| formula | symmetry | system | method | remark | result | observed |
|---|---|---|---|---|---|---|
| Tl3SbS4 (100) surface | I-43m | - | HSE06, with the vacuum from r2SCAN+rVV10 | - | ionisation energy by HSE06 at the most stable face 5.89 eV; electron affinity by HSE06 4.03 eV | - |
| Ba2Rh | P-3m1 | - | PBE | - | volume 43.8 Å³/atom | - |
| rhombohedral aluminium carbide | - | - | r2SCAN | - | volume 11.5 Å³/atom | volume = 11.42 Å³/atom (diffraction) |
| molybdenum dinitride (101) surface | I-42d | another cut | r2SCAN+rVV10 | may be polar | surface energy 1.47 J/m2 | - |
| HfO2: monoclinic HfO2 with 1 Mg and 1 O added, in charge state +2, structure b75328 | - | - | PBEsol | - | energy from the start 1.68 eV | - |
| BaTh3Cu2Ge4 | R-3m | - | r2SCAN | - | net moment 0.00 μB/atom | - |
| W2P3 | C2/m | - | r2SCAN | - | density 9.83 g/cm³; energy above competing phases 15 meV/atom; cohesive energy 5.62 eV/atom; states at Fermi level 0.30 per eV per atom | - |
| NaInO2 | I41/amd | start: r²SCAN | GW (G0W0@r2SCAN) | - | calculated band gap 3.61 eV | NaInO2 (R-3m): optical gap = 3.85 eV (from a Tauc plot, at an unstated temperature, by diffuse reflectance, on a powder) |